DFT results

Compound & Space group & System & Method & Remark & Result & observed \\
\hline
NbN & Fm-3m & - & PBEsol & - & heat of formation -1.2 eV/atom & NbN (phase not stated): formation enthalpy -1.28 eV/atom (298 K) \\
orthorhombic CoFe2Ni & Pmm2 & - & EAM (force field) & - & polycrystalline shear modulus in the Voigt-Reuss-Hill approximation 39.14 GPa; isotropic Young's modulus in the Voigt–Reuss–Hill (VRH) scheme 107.8 GPa; isotropic Poisson ratio (VRH) 0.377; longitudinal sound speed in the polycrystalline material 4.843 km/s; S-wave velocity of the polycrystalline material 2.155 km/s; Θ_D (elastic) 322.7 K & - \\
WMo3S6Se2 & P3m1 & +1% biaxial strain in the (0001) plane & PET-OMAD-S+D3(BJ) (machine-learned potential) & - & average volume per atom 17 Å³ per atom & - \\
rhombohedral CoFe & R-3m & +1.5% strain applied along the [0001] axis & PBEsol & - & calculated band gap 0.0 eV & unstrained CoFe (phase not stated): band gap 0 eV (metallic, no gap) \\
InAlMgO4 & R3m & - & PBEsol & - & heat of formation -2.5 eV/atom & - \\
cubic ZrO2 & Fm-3m & - & LDA (VWN) & - & electron band mass 0.77 m_e & - \\
rhombohedral KO3Br & R3m & (0001) biaxial strain, ε = -1% & PBE & - & ε_zz (z normal to the (0001) plane) 1.100 % & - \\
RbPbI2Br & P4/mmm & at 3 GPa & optB88-vdW & - & calculated band gap 0.8 eV & - \\
monoclinic FeCo2Ni3 & P2/m & - & EAM (force field) & - & lowest q = 0 optical phonon frequency ν_opt (minus sign if imaginary) 109.2 cm^-1 & - \\
orthorhombic ZrSi2O6 & C222 & (001) biaxial strain, ε = +1.2% & SevenNet-0+D3(BJ) (machine-learned potential) & - & strain-induced change in total energy 1.421 meV atom⁻¹; mean in-plane stress (negative in compression) 1.088 GPa & - \\
orthorhombic SiSe2 & Ibam & -1.2% strain applied along the [001] axis & HSE03 & - & calculated band gap 2.1 eV & unstrained SiSe2 (phase not stated): band gap 2.4 eV \\
PdTeSe & P3m1 & +3% biaxial strain in the (0001) plane, other dimensions held & rSCAN & doubtful & average Fermi velocity 5.770 10⁵ m/s & - \\
cubic Si7C & P-43m & under +3.6% shear between [110] and [001] & Tersoff (force field) & - & strain-induced change in total energy 5.367 meV atom⁻¹; shear stress component 2.777 GPa & - \\
tetragonal Au4NF & I-4m2 & - & r2SCAN & doubtful & heat of formation 0.4 eV/atom & - \\
trigonal ordered Ga0.5Al0.5N & P3m1 & - & PBE & - & directionally averaged hole effective mass (harmonic mean) 0.664 m_e & - \\
rhombohedral ordered Sn0.2Ge0.8S0.6Te0.4 & R3m & -4.5% strain applied along the [1-100] axis & rev-vdW-DF2 & - & strain-induced change in total energy 10.13 meV atom⁻¹; axial stress under uniaxial loading (tensile positive) -2.921 GPa & - \\
orthorhombic VOCl & Pmmn & - & rVV10 & - & maximum local spin moment 1.495 Bohr magnetons & ordered moment 1.3 μB (for V, roughly, at 2 K, by neutron diffraction, on a powder) \\
orthorhombic ordered Hf0.75Zr0.25O2 & Amm2 & -1.6% strain applied along the [010] axis & PBEsol & - & electron band mass 0.87 m_e & - \\
tetragonal ordered AlP0.5Sb0.5 & P-4m2 & - & MACE-MPA-0 (machine-learned potential) & - & average volume per atom 25 Å³ per atom & - \\
orthorhombic Li2Sn2O5 & Ccc2 & +1.5% strain applied along the [010] axis & PBEsol & doubtful & directionally averaged hole effective mass (harmonic mean) 3.334 m_e & - \\
trigonal CoAgCuPd & P3m1 & (0001) biaxial strain, ε = +1.6% & PBEsol & - & unit cell dimension a 4.891 angstrom; c-axis length 8.724 angstrom; theoretical density 9.281 g/cm³; nearest-neighbor distance averaged over all atoms 2.515 angstrom; shortest Co nearest-neighbour distance 2.431 angstrom; first-shell Co bond distance (max.) 2.682 angstrom & - \\
rhombohedral AgNO3 & R3m & lattice parameters set to KNO3 values & PBE & - & lowest q = 0 optical phonon frequency ν_opt (minus sign if imaginary) -178.1 cm^-1; average ε_∞ 2.761; long-wavelength index of refraction (isotropic average) 1.661; birefringence (n_e − n_o) -0.324 & unstrained AgNO3 (Pbca): refractive index 1.744 (293 K) \\
wurtzite BeTe & P63mc & - & GFN1-xTB (tight binding) & - & bulk modulus B 88 GPa & BeTe (F-43m): bulk modulus 66.8 GPa \\
linzhiite (FeSi2) & - & -0.75% strain applied along the [100] axis & PBEsol & - & average DOS within approximately ±0.2 eV of the Fermi level 0.372 states/eV per atom; average Fermi velocity 2.352 10⁵ m/s & - \\
rhombohedral TiTaC2 & R3m & - & rVV10 & doubtful: it includes the strain energy of another functional's geometry & heat of formation -0.2 eV/atom & - \\
trigonal ordered In1.5Ga1.5N2As & P3m1 & (10-10) biaxial strain, ε = +1% & PBE & - & average volume per atom 18 Å³ per atom & - \\
CsCl-type MnZn & - & (001) biaxial strain, ε = -0.8% & r2SCAN & - & magnetic moment 0.0 Bohr magnetons per atom & - \\
hexagonal Pd4PtGe & P-6m2 & - & MACE-MPA-0 (machine-learned potential) & without LO-TO splitting & top zone-centre optical mode 212 cm^-1 & - \\
cubic MgO & Pm-3n & (001) biaxial strain, ε = -3% & PET-OMAD-S (machine-learned potential) & - & strain-induced change in total energy 17.48 meV atom⁻¹; mean in-plane stress (negative in compression) -6.616 GPa & - \\
B1 InN & - & - & r²SCAN+SOC & - & calculated band gap 0.4 eV & InN (P63mc): band gap 0.7 eV (photoluminescence) \\
V2CO2 & - & two-dimensional structure & WC & - & average DOS within approximately ±0.2 eV of the Fermi level 0.324 states/eV per atom & - \\
orthorhombic InB7P8 & Imm2 & - & vdW-DF-C09 & doubtful: it includes the strain energy of another functional's geometry & heat of formation 0.4 eV/atom & - \\